Computed values

r2SCAN+U gives Mn<sub>6</sub>Mg<sub>4</sub>KO<sub>15</sub> (space group Im-3m, #229) (remark: metallic, and in good metals electrons carry most of the heat) a Pugh's ductility index (B/G) of 1.57, a longitudinal elastic wave velocity (v<sub>l</sub>) of 7.51 km/s, a transverse sound velocity of 4.41 km/s, a Debye-averaged speed of sound of 4.89 km/s, a Debye characteristic temperature of 656 K and a κ<sub>min</sub> of 1.8 W m⁻¹ K⁻¹. DFT (r2SCAN) gives CoMoVTi (space group F-43m, #216) an electron occupation of the 3d subshell per cobalt atom of 7.8 and a barycentre of the filled part of the Co 3d band referenced to the Fermi energy of -2.30 eV. DFT (r2SCAN) gives Sc5Rh6In (space group Cmmm) a plasma energy of 3.08 eV, an rms Fermi velocity ⟨v_F²⟩^(1/2) of 4.87 ×10⁵ m/s, a ρ<sub>0λ</sub> product of 27.8 ×10⁻¹⁶ Ω m², a ħω_p,min of 2.95 eV, a Drude plasma energy (maximum over directions) of 3.24 eV and a resistivity scaling figure of merit ρλ for the best axis of 25.8 ×10⁻¹⁶ Ω m². DFT (r2SCAN) gives ordered Hf<sub>0.5</sub>Zr<sub>0.125</sub>Ti<sub>0.375</sub> (space group Pmm2, #25) a spontaneous magnetization of 0.044 T and a spin polarisation P(E<sub>F</sub>) of -4 %. DFT (r2SCAN) predicts that Ga<sub>3</sub>Zn<sub>4</sub>AgBa<sub>2</sub> (space group P-4m2, #115) has a plasma energy of 4.16 eV, an rms Fermi velocity ⟨v_F²⟩^(1/2) of 6.21 ×10⁵ m/s, a ρ<sub>0λ</sub> product of 18.6 ×10⁻¹⁶ Ω m², a ħω_p,min of 3.10 eV, a Drude plasma energy (maximum over directions) of 4.60 eV and a resistivity scaling figure of merit ρλ for the best axis of 15.2 ×10⁻¹⁶ Ω m². r2SCAN+rVV10 predicts that AcInRb<sub>2</sub>Cl<sub>6</sub> (space group P2<sub>1</sub>/c, #14) has an EFG tensor eigenvalue V<sub>zz</sub> for Rb of 2.15 ×10²¹ V/m², an EFG asymmetry parameter η at the Rb site of 0.98, a magnitude of C<sub>Q</sub>(Rb) of 6.94 MHz, a highest ν<sub>NQR</sub>(Rb) of 3.99 MHz, an EFG tensor eigenvalue V<sub>zz</sub> for In of 1.63 ×10²¹ V/m² and an EFG asymmetry parameter η at the In site of 0.98. r2SCAN shifted to the HSE06 gap predicts that ZnSeO<sub>3</sub> (zinc selenite) (space group Pbca, #61) has a RI at 589 nm (along a) of 1.93, an index of refraction for b-polarized light (589 nm) of 1.96 and a refractive index along the c axis at 589 nm of 1.81. DFT (r2SCAN) gives Hf6RhIn2 (space group P-62m) an E<sub>form</sub> of -0.36 eV/atom. r2SCAN+rVV10 predicts that Bi<sub>2</sub>SbTe<sub>3</sub> (space group P-3m1, #164) has a volume of 34.0 Å³/atom. DFT (r2SCAN) predicts that Rh<sub>3</sub>Dy<sub>2</sub>Ge<sub>5</sub> (space group Ibam, #72) has an elastic constant C<sub>11</sub> of 210 GPa, an elastic constant C<sub>12</sub> of 120 GPa, an elastic constant C<sub>13</sub> of 101 GPa, an elastic constant C<sub>22</sub> of 218 GPa, an elastic constant C<sub>23</sub> of 111 GPa and an elastic constant C<sub>33</sub> of 168 GPa. DFT (r2SCAN) gives Zn<sub>4</sub>CuSr<sub>2</sub>Si<sub>3</sub> (space group P-4m2, #115) an imaginary part of the interband dielectric function at 0.5 eV of 27, an imaginary part of the interband dielectric function at 0.75 eV of 18, an imaginary part of the interband dielectric function at 1 eV of 20, an imaginary part of the interband dielectric function at 1.25 eV of 17, an imaginary part of the interband dielectric function at 1.5 eV of 13 and an imaginary part of the interband dielectric function at 2 eV of 17. r2SCAN+rVV10 gives Pu<sub>2</sub>YCs<sub>3</sub>Se<sub>6</sub> (space group C2/m, #12) a m<sub>h</sub>* along b of 46 mₑ. r2SCAN+U predicts that FeBi<sub>2</sub>O<sub>6</sub> (space group P4<sub>2</sub>/mnm, #136) has an elastic constant C<sub>11</sub> of 188 GPa, an elastic constant C<sub>12</sub> of 131 GPa, an elastic constant C<sub>13</sub> of 121 GPa, an elastic constant C<sub>33</sub> of 314 GPa, an elastic constant C<sub>44</sub> of 69.6 GPa and an elastic constant C<sub>66</sub> of 104 GPa. hybrid DFT (HSE06) gives ThK<sub>2</sub>I<sub>6</sub> (space group P-31m, #162) a calculated direct band gap of 4.34 eV, a calculated fundamental gap including spin–orbit effects of 3.96 eV and a calculated minimum vertical band gap in the presence of SOC of 4.06 eV. r2SCAN+rVV10 predicts that Au<sub>2</sub>CuF<sub>8</sub> (space group P-1, #2) has a magnetic moment of 0.09 μ_B/atom. r2SCAN+rVV10 gives TlNBr (space group P2<sub>1</sub>/c, #14) an E<sub>form</sub> of -0.59 eV/atom. DFT (r2SCAN) predicts that AlInMnS<sub>4</sub> (space group Imma, #74) has an electron effective mass of 0.34 mₑ. DFT (r2SCAN) gives GaRu<sub>2</sub>Sc (space group P4/mmm, #123) a plasma energy of 5.66 eV, an rms Fermi velocity ⟨v_F²⟩^(1/2) of 4.80 ×10⁵ m/s, a ρ<sub>0λ</sub> product of 8.13 ×10⁻¹⁶ Ω m², a ħω_p,min of 5.61 eV, a Drude plasma energy (maximum over directions) of 5.75 eV and a resistivity scaling figure of merit ρλ for the best axis of 8.07 ×10⁻¹⁶ Ω m². DFT (r2SCAN) predicts that Au<sub>2</sub>S (aurous sulfide) (space group Pn-3m, #224) has an energy above the ground-state hull of 0.0 meV/atom, an E<sub>coh</sub> per atom of 3.38 eV/atom, a D<sub>calc</sub> of 9.62 g cm⁻³ and an energy of formation including the spin-orbit interaction of -0.083 eV/atom. When it is measured, the density is 11 g/cm³ (cubic, 298 K). DFT (r2SCAN) gives PdCaGe (space group P-62m, #189) an energy width ΔE of the hyperbolic window of 0.00 eV and an average interband ε₂ between 800 and 2500 nm of 31. r2SCAN+rVV10 predicts that RhTl<sub>5</sub>O<sub>4</sub> (space group C2/m, #12) has a density of states at the Fermi energy including spin-orbit interaction of 0.28 per eV per atom. r2SCAN+U gives Np<sub>2</sub>SrBaO<sub>6</sub> (space group Cmmm, #65) an EFG tensor eigenvalue V<sub>zz</sub> for Ba of 18.0 ×10²¹ V/m², an EFG asymmetry parameter η at the Ba site of 0.56, a magnitude of C<sub>Q</sub>(Ba) of 103 MHz, a highest ν<sub>NQR</sub>(Ba) of 54.1 MHz, an EFG tensor eigenvalue V<sub>zz</sub> for Sr of 9.15 ×10²¹ V/m² and an EFG asymmetry parameter η at the Sr site of 0.81. r2SCAN+rVV10 predicts that C<sub>16</sub>H<sub>11</sub>ClOSe (space group P-1, #2) has a Pugh's ductility index (B/G) of 2.28, a longitudinal elastic wave velocity (v<sub>l</sub>) of 3.31 km/s, a transverse sound velocity of 1.74 km/s, a Debye-averaged speed of sound of 1.95 km/s, a Debye characteristic temperature of 263 K and a κ<sub>min</sub> of 0.78 W m⁻¹ K⁻¹. DFT (r2SCAN) gives CeCoIn5 (space group P4/mmm) a B<sub>0</sub> of 65 GPa. As measured, CeCoIn5 (P4/mmm) has a bulk modulus of 78.2 GPa (tetragonal HoCoGa5 type, powder, 295 K, high-pressure x-ray diffraction).